Computed values

Within r²SCAN, a (103)-oriented ordered RhIn0.75Ga0.25 surface (#123) is found to have a work function of 4.58 eV.

AgMgInSe3 (C2221) was studied in HSE06, where its calculated least direct gap equals 1.69 eV, its calculated band gap with spin-orbit coupling equals 1.60 eV, its density equals 4.86 g/cm³ and its energy above competing phases equals 6 meV/atom.

Within HSE06, La11BiGa20O48 (F222) is found to have a magnetic moment of 0.00 μB per atom.

Experimentally, KInSe2 (C2/c) has a volume of 31.17 Å³/atom (diffraction). Within r²SCAN, KInSe2 (I-42d) is found to have a volume of 32.8 Å³ per atom.

Within r²SCAN, the (111) surface of FePd7 (Fm-3m) is found to have an adsorption energy of whole CH4 in r2SCAN of -0.10 eV.

Within r²SCAN0, F48Ti7YZn8 (#148) is found to have a volume of 13.2 Å³ per atom.

As7Hg8MnP8 (#8) was studied in r²SCAN+rVV10, where its calculated band gap equals 0.00 eV.

The (101) surface of ErNiIr (Imma) (no spin) was studied in r²SCAN, where its work function equals 3.12 eV.

Within HSEsol, Ti3GeO8 (Cmmm) is found to have a volume of 9.8 Å³ per atom.

Within r²SCAN, C_i in TaW (#227) (remark: sensitive to the k-mesh) is found to have a binding energy of one added C atom of -0.09 eV.

Rh_Zn in S2TeZn3 (#9) was studied in r²SCAN, against HSE06's band edges, where its defect's donor level, below the conduction-band bottom equals 1.78 eV, its defect's acceptor level, above the valence-band top equals 1.53 eV and its defect's deepest level, from the nearer band edge equals 1.05 eV.

Within r²SCAN, a (100)-oriented ordered Hf0.75Zr0.25C surface (#221) (remark: on the HfC side of (100), N next to Hf, H to C and Hf) is found to have a barrier to splitting adsorbed NH3 in r2SCAN of 0.87 eV, a barrier to splitting gaseous NH3 in r2SCAN of 0.00 eV and a transition-state energy for splitting NH3 in r2SCAN of 0.001 eV.